PET-OMat-S (machine-learned potential) gives Mn2TiCrTa2 (C2/m) (cell parameters taken from Ta2CrMn2Co) (remark: without LO-TO splitting) a top optical phonon of 466 cm-1.

r2SCAN+D3(BJ) predicts that β-zirconium nitride bromide has a lattice constant a of 3.640 Å, a lattice constant c of 29.33 Å, a density of 5.482 g/cm³ and a mean distance to the nearest neighbour of 2.392 Å. Experiment gives it a = 3.64, c = 29.27 Å (single crystal, single-crystal X-ray diffraction).